First-principles data

Compound; Space group; Case; Theory; Remark; Result; observed
tetragonal Nb3Ge (triniobium germanide); #86; no spin; r²SCAN; -; calculated E_gap 0.00 eV; Nb3Ge (Pm-3n): band gap 0 eV (a metal, no gap)
tetragonal Sc2Ta2N; #129; -; r²SCAN; -; formation energy from the elements -0.82 eV per atom; -
BiScO4; P2/c; -; r²SCAN; -; average volume per atom 12.6 Å^3/atom; -
hexagonal Mn3RuGaSb5; #186; -; r²SCAN+rVV10; -; "maximum magnetic moment on an individual atom 4.28 μB; Js 0.00 T; magnitude of the spin polarization at the Fermi level 0.00 %; energy by which FM order is favored over the best competing order -15 meV per magnetic atom"; -
Ti2SeS2; Cmc21; -; r²SCAN+rVV10; -; average volume per atom 18.1 Å^3/atom; -
monoclinic SnSiF; #13; no spin; r²SCAN+rVV10; -; average volume per atom 20.2 Å^3/atom; -
monoclinic PtAu2O5; #10; -; r²SCAN; the magnetic order is undecided; "maximum magnetic moment on an individual atom 0.22 μB; Js 0.07 T; magnitude of the spin polarization at the Fermi level 37 %; energy by which FM order is favored over the best competing order 2 meV per magnetic atom"; -
triclinic GaZr2MoN5; #1; no spin; r²SCAN; -; formation energy from the elements -1.09 eV per atom; -
Cu2Sb; P4/nmm; -; r²SCAN; -; average volume per atom 16.1 Å^3/atom; volume 16.28 Å³/atom (diffraction)
hexagonal NiRh4Bi5; #187; -; r²SCAN+rVV10; -; "ρ 12.35 g/cc; formation energy ΔEcp relative to the most competing phases 31 meV/atom; atomization energy per atom 4.25 eV per atom; DOS at the Fermi level 0.58 per eV per atom"; -
monoclinic Be2PdBr4Cl2; #12; -; optB86b-vdW; -; net spin moment 0.00 Bohr magnetons per atom; -
tetragonal CaCrO2; #123; -; r²SCAN+U; -; formation energy from the elements -2.58 eV per atom; -
hexagonal Sc3NbN4; #194; -; r²SCAN; -; average volume per atom 11.0 Å^3/atom; -
cubic Rh2CoIn; #225; (221) facet; r²SCAN; -; surface energy γ 1.86 J m-2; -
Ga2AlSbTe6; P1; -; r²SCAN+rVV10; -; net spin moment 0.00 Bohr magnetons per atom; -
monoclinic CuNb2Te4; #6; -; r²SCAN; -; "ρ 7.23 g/cc; formation energy ΔEcp relative to the most competing phases 33 meV/atom; atomization energy per atom 4.14 eV per atom; DOS at the Fermi level 0.44 per eV per atom"; -
tetragonal NiAgZnBi2; #129; -; r²SCAN+rVV10; -; formation energy from the elements 0.05 eV per atom; -
triclinic BiGaO2; #2; -; r²SCAN+rVV10; -; "ρ 8.00 g/cc; formation energy ΔEcp relative to the most competing phases 81 meV/atom; atomization energy per atom 4.37 eV per atom; DOS at the Fermi level 0.00 per eV per atom"; -
monoclinic LuSbO4; #13; -; r²SCAN; -; high-frequency dielectric constant ε∞ (r2SCAN) 3.99; -
orthorhombic Fe9Ga7; #65; -; r²SCAN; -; net spin moment 0.00 Bohr magnetons per atom; -
rhombohedral Nd6TcO12; #148; -; r²SCAN; "4f moments left out; the magnetic order is undecided"; net spin moment 0.05 Bohr magnetons per atom; -
monoclinic AgSbSe; #14; (100) facet; r²SCAN; -; vacuum work function 4.28 eV; -
monoclinic YInTiO5; #15; -; r²SCAN; -; average volume per atom 12.3 Å^3/atom; -
trigonal TaFeAl2; #164; -; r²SCAN; -; "maximum magnetic moment on an individual atom 2.83 μB; Js 0.51 T; magnitude of the spin polarization at the Fermi level 21 %; energy by which FM order is favored over the best competing order 7 meV per magnetic atom"; -
rhombohedral Ir3Pt2P2; #166; -; PET-MAD, harmonic, on a structure that the potential relaxed and DFT didn't; -; "lowest Γ-point optical phonon frequency from a machine-learned potential (negative if imaginary) 61 cm-1; highest Γ-point phonon frequency without LO-TO splitting (machine-learning potential) 415 cm-1; phonon ω_min over cell-doubling q (ML potential, < 0 if imaginary) 32 cm-1; frequency of the most unstable phonon mode with a machine-learned interatomic potential (negative, or 0 if all modes are stable) 0 cm-1; MLIP maximum phonon frequency 453 cm-1; mean phonon frequency ⟨ω⟩ (MLIP) 193 cm-1"; -
trigonal ScAl35N36; #156; -; r²SCAN; -; net spin moment 0.00 Bohr magnetons per atom; -
tetragonal Sm5Fe2Ga; #140; -; r²SCAN; -; bulk elastic modulus 48 GPa; -
Sr2MnO3; Pnma; -; r²SCAN; -; "maximum magnetic moment on an individual atom 3.67 μB; Js 0.00 T; energy by which FM order is favored over the best competing order -85 meV per magnetic atom"; -
ZnSn2Sb2; C2; -; r²SCAN+rVV10; -; formation energy from the elements -0.06 eV per atom; -
YPd3Bi3; P3; -; r²SCAN+rVV10; -; formation energy from the elements -0.50 eV per atom; -
Mo2O3; P21/m; -; r²SCAN; -; "shear modulus μ 100 GPa; Young's modulus of elasticity 256 GPa"; -
InWN3; R-3m; -; HSE; -; calculated lowest direct bandgap 2.83 eV; -